First-principles data

r2SCAN meta-GGA run on tetragonal Al₃CoPtRu in P4mm, No. 99, (001) in-plane biaxial strain of -3% finished: net spin moment = 0.07 μB/atom
r2SCAN meta-GGA run on rhombohedral CoRuSi₄ in R3̄m, No. 166, under 5 GPa pressure finished: average volume per atom = 13.3 Å³/atom
DFT-LDA run on tetragonal CH₄N₂Se in P4̄2₁m, No. 113, (001) in-plane biaxial strain of +2% (remark: doubtful: the result may have an error that comes from the set-up or the analysis) finished: effective mass of electrons = 2.01 m0
HSE06+D3 run on triclinic ordered GaTe₀.₂₅Se₀.₂₅S₀.₅ in P1, No. 1 finished: ρ_calc = 4.580 g/cm^3, avg. NN distance r_NN = 2.398 Å, unit cell dimension a = 7.475 Å, cell length b = 7.480 Å, c lattice constant = 8.600 Å, average nearest-neighbor distance at the 4-coordinate Ga site = 2.445 Å
GGA-PBEsol run on ZnCdHg4Se2Te4 in C2 (remark: doubtful: it relaxed to a cell whose proportions differ from the given one's by over 8%) finished: formation energy from the elements = -0.19 eV/atom
r2SCAN meta-GGA run on orthorhombic PbCuHf in Pnma, No. 62, (100) in-plane biaxial strain of +1% finished: average volume per atom = 19.6 Å³/atom
PET-OMat-S (machine-learned potential) run on cubic GaAu₂Fe in Fm3̄m, No. 225 (remark: not the ground state) finished: formation energy from the elements = 0.05 eV/atom
WC run on cubic PtNi₄Ti in F4̄3m, No. 216, under 10 GPa pressure finished: density of states N(E) averaged over approximately E_F ± 0.2 eV = 0.976 states/eV per atom
GGA-PBEsol run on tetragonal Pt₃GdGe in P4mm, No. 99, at the lattice parameters of ScPt₃Ge finished: avg. NN distance r_NN = 2.503 Å, average nearest-neighbor distance at the 8-coordinate Gd site = 2.997 Å
rVV10 run on Mn4Pd3Ni in I4/mmm, on the lattice of Mn4Co3Ni finished: density of states N(E) averaged over approximately E_F ± 0.2 eV = 0.832 states/eV per atom, spin polarization near the Fermi level = -38.38 %, largest atomic spin magnetic moment = 3.494 μB, magnetocrystalline anisotropy energy (positive for an easy axis) = 0.007 meV per atom, MCA energy density (+ easy axis, − easy plane) = 0.098 MJ/m³, orbital moment of the most magnetic element = 0.016 μB
r2SCAN meta-GGA run on WGe2 in I4/mmm, +1.2% biaxial strain in the (001) plane finished: average volume per atom = 15.3 Å³/atom
GGA-PBEsol run on tetragonal AlBa₄ in I4/m, No. 87 finished: frequency of the lowest Γ-point optical mode (negative values denote imaginary frequencies) = 48.80 cm^-1
r²SCAN+D3(BJ) run on rhombohedral stannic sulfide in R3̄m, No. 166, under 2 GPa pressure finished: volumetric change = -5.592 %
r2SCAN meta-GGA run on rhombohedral VNb₂Ta₂C₅ in R3m, No. 160, (0001) in-plane biaxial strain of +0.75% finished: unit cell dimension a = 3.156 Å, c lattice constant = 37.85 Å, ρ_calc = 10.05 g/cm^3, avg. NN distance r_NN = 2.199 Å, d_min(Nb–first shell) = 2.209 Å, distance from Nb to its farthest first-shell neighbor = 2.264 Å
GGA-PBEsol run on HfTiGe in P4/nmm finished: average volume per atom = 17.2 Å³/atom
DFT-LDA run on FeB-type HfSi in Pnma finished: average volume per atom = 16.4 Å³/atom [experimental value: volume = 16.97 Å³/atom (diffraction)]